Computed values

PBE0@PBE run on zincblende GaP(1 1 0) surface, thickness t = 7.8 Å finished: computed Eg^dir = 3.236 eV [measured: bulk GaP (F-43m): smallest direct gap 2.78 eV (298 K, at zone centre)]
HSE06@PBE run on LiSi2N3 (space group Cmc21, orthorhombic) finished: computed Eg^dir = 6.995 eV
HSE06 hybrid DFT run on cubic diamond (C), (1 1 1) face, H-passivated thin film, t = 8.2 Å finished: computed Eg^dir = 3.522 eV [measured: bulk C (Fd-3m): smallest direct gap 7.3 eV (ultraviolet reflectance with Kramers-Kronig analysis)]
DFT-LDA run on w-AlN finished: computed Eg^dir = 4.046 eV [measured: band gap 6.1 eV (direct)]